WC+SOC run on indium (I4/mmm) finished: density of electronic states g(E) within roughly 0.2 eV on either side of the Fermi level = 0.433 states/eV per atom, avg. Fermi velocity v_F = 14.87 10⁵ m/s
DFT-PBE run on ordered PbSe0.5Te0.5(11-20) surface (R-3m), film thickness 4.4 Å finished: valence band maximum below the vacuum level = 4.64 eV
PBEsol+U run on CsMgF3 (Pm-3m) finished: average volume per atom = 14.5 Å³/atom
PBE0 run on LaOH (P4/nmm) finished: theoretical maximum bandgap in the neighbourhood of the Fermi energy = 4.144 eV, theoretical highest occupied to lowest unoccupied eigenvalue gap = 4.144 eV
PET-OMAD-S+D3(BJ) (machine-learned potential) run on SnGeSb4Se8 (Cm), sheet, 1 layer finished: cleaving energy = 0.68 J m⁻²
DFT-PBEsol run on InBP2 (R3m), neutral In monovacancy (VIn), 28-atom host supercell, chemical potentials taken from the elemental phases finished: formation enthalpy = -0.24 eV
DFT-PBEsol run on PdSeS(010) surface (Pca21), film thickness 5.7 Å finished: surface energy σ = 0.39 J m⁻²
PBE+D3 run on CuAl2(010) surface (Cmcm), film thickness 11.7 Å (remark: doubtful: it includes the strain energy of another functional's geometry) finished: surface energy σ = 1.56 J m⁻²
DFT-r2SCAN run on Zn5MgTe6 (P1), As dopant on a Te site (AsTe) (site 6 of 6), 1/12 substitution finished: theoretical maximum bandgap in the neighbourhood of the Fermi energy = 1.812 eV, theoretical highest occupied to lowest unoccupied eigenvalue gap = 0.000 eV
DFT-PBEsol run on Al4P3N (P-43m), C dopant on a P site (CP), 1/12 substitution (remark: doubtful: it includes the strain energy of another functional's geometry) finished: ΔE_sub = 1.93 eV
GFN1-xTB (tight binding) run on Al2GaInP3As (Ima2) finished: average volume per atom = 22.7 Å³/atom
MACE-MPA-0 (machine-learned potential) run on IrRhO4 (Pmn21) finished: compression modulus = 224 GPa
DFT-HSE06 run on Ge3STe2(010) surface (Cm), film thickness 4.0 Å finished: valence band maximum below the vacuum level = 4.99 eV
r2SCAN+rVV10 run on Al2RhIr(110) surface (P4/mmm), film thickness 8.4 Å finished: work function φ = 5.09 eV
PBE+D3(BJ) run on ordered AlP0.8As0.2(100) surface (Imm2), film thickness 7.8 Å finished: theoretical band gap = 1.43 eV
DFT-r2SCAN run on GeSi2 (P3m1), (11-20) surface, 7.9 Å film, hydrogen-capped finished: theoretical band gap = 1.48 eV
revPBE run on RbLi4La (P6/mmm) finished: density of electronic states g(E) within roughly 0.2 eV on either side of the Fermi level = 0.815 states/eV per atom
r2SCAN+D3(BJ) run on CrB-type calcium monosilicide(001) surface, film thickness 5.8 Å (remark: doubtful: it includes the strain energy of another functional's geometry) finished: surface energy σ = 1.12 J m⁻²
DFT-PBEsol run on Cd2Mg2Se3S (Cm) finished: ε_∞ (isotropic average) = 5.709, directionally averaged long-wavelength refractive index = 2.389
DFT-PBEsol run on AlGa3SbPAs2 (Pm) finished: average volume per atom = 23.4 Å³/atom
DFT-PBE run on In5PAs4 (R3m), (11-20) surface, 6.4 Å film (remark: doubtful: it includes the strain energy of another functional's geometry) finished: surface energy σ = 0.49 J m⁻²
DFT-PBEsol run on Pb3STe2 (P-3m1), (10-10) surface, 7.8 Å film finished: valence band maximum below the vacuum level = 4.69 eV
PBE0 run on ordered Si0.5Sn0.5 (P-6m2), Pb dopant on a Sn site (PbSn), 25% Pb-doped finished: theoretical maximum bandgap in the neighbourhood of the Fermi energy = 1.100 eV, theoretical highest occupied to lowest unoccupied eigenvalue gap = 1.100 eV
DFT-PBEsol run on ordered Hf0.5Ti0.5O2 (Pc) finished: E_f = -3.33 eV per atom; vs observed: Hf0.5Ti0.5O2 (orthorhombic alpha-PbO2 type, disordered, Pbcn): formation enthalpy -3.513 eV/atom (powder, 298 K, oxide-melt solution calorimetry with tabulated oxide enthalpies)